Calculated properties

SrBi2Sc2O7 (space group R32)
functional: MS-PBEl
volume per atom: 20.0 Å3/atom

AlGaN₂ (space group No. 12)
functional: PBEsol
volume per atom: 10.5 Å3/atom

ferroelectric lithium niobate (space group No. 161), under 3 GPa
functional: PET-OMat-S (machine-learned potential)
volume per atom: 10.8 Å3/atom
observed: LiNbO3 (R3c) at ambient pressure: volume = 10.55 Å³/atom (diffraction)

Ag₅ZnHf₆ (space group No. 35)
functional: HSE06
volume per atom: 19.5 Å3/atom

KCl₂ (space group No. 139)
functional: rev-vdW-DF2
volume per atom: 30.8 Å3/atom

Al₂Pd₃ (space group No. 139)
functional: r2SCAN
volume per atom: 14.3 Å3/atom

GaAuYMg (space group No. 216)
functional: PBEsol
volume per atom: 19.9 Å3/atom

cubic dicalcium stannide, uniaxial [001] strain of +1%
functional: PBEsol
volume per atom: 34.9 Å3/atom

LuGeS (space group No. 129)
functional: PBEsol
volume per atom: 19.1 Å3/atom

RuGe (space group No. 221)
functional: r2SCAN
volume per atom: 13.7 Å3/atom

B20 nickel monosilicide (space group No. 198)
functional: LDA
volume per atom: 10.8 Å3/atom
observed: NiSi (Pnma): volume = 12.10 Å³/atom (diffraction)

NaBiO2 (space group C2/c)
functional: r2SCAN
volume per atom: 15.5 Å3/atom
observed: volume = 15.60 Å³/atom (diffraction)

Zr2MoC2N (space group P-3m1)
functional: MS2
volume per atom: 11.7 Å3/atom

Ga4N3As (space group P3m1), +1.5% uniaxial strain along [1-100]
functional: HSE06
volume per atom: 13.9 Å3/atom

HgCs₂GeS₄ (space group No. 5)
functional: PBEsol
volume per atom: 29.9 Å3/atom

Ag₃Y₂Ba (space group No. 123)
functional: HSE06
volume per atom: 27.1 Å3/atom

Cu2SiO3 (space group Cmc21), +1.6% biaxial strain in the (100) plane
functional: HSE06+D3(BJ)
volume per atom: 12.6 Å3/atom

TiZr₅N₆ (space group No. 164)
functional: PET-OMAD-S (machine-learned potential)
volume per atom: 11.4 Å3/atom

B1 zirconium carbide
functional: rev-vdW-DF2
volume per atom: 12.9 Å3/atom
observed: volume = 12.98 Å³/atom (298 K, diffraction)

AlSiS (space group No. 166)
functional: LDA
volume per atom: 20.9 Å3/atom

WSTe (space group No. 164)
functional: rev-vdW-DF2
volume per atom: 21.6 Å3/atom

Hg₃CdS₃Se (space group No. 160)
functional: LDA
volume per atom: 25.2 Å3/atom

La₃P₂Se (space group No. 12)
functional: HSE06
volume per atom: 27.7 Å3/atom

Sn₂BaTl₂Te₄ (space group No. 12), uniaxial [010] strain of +1.5%
functional: r2SCAN
volume per atom: 37.4 Å3/atom

CoRuZrSc (space group No. 99), +2.4% biaxial strain parallel to (100)
functional: PBEsol
volume per atom: 16.3 Å3/atom

L12 Ru₃Nb (space group No. 221)
functional: PET-OMAD-S (machine-learned potential)
volume per atom: 14.3 Å3/atom

Ba2LuWO6 (space group C2/m)
functional: r2SCAN+D3(BJ)-ATM
volume per atom: 14.3 Å3/atom

AlPd₂Pt (space group No. 69)
functional: HISS
volume per atom: 14.5 Å3/atom

ZnZr₃ (space group No. 221)
functional: LDA
volume per atom: 19.2 Å3/atom

Al₂Ga₅P₃Sb₄ (space group No. 160), under 3 GPa
functional: PET-OMAD-S+D3(BJ) (machine-learned potential)
volume per atom: 23.0 Å3/atom

wurtzite gallium arsenide (space group No. 186), +1.5% biaxial strain parallel to (112̄0)
functional: Tersoff (force field)
volume per atom: 23.0 Å3/atom
observed: unstrained GaAs (F-43m): volume = 22.59 Å³/atom (diffraction)

Sb3AlN3P (space group P3m1)
functional: MACE-MPA-0 (machine-learned potential)
volume per atom: 21.7 Å3/atom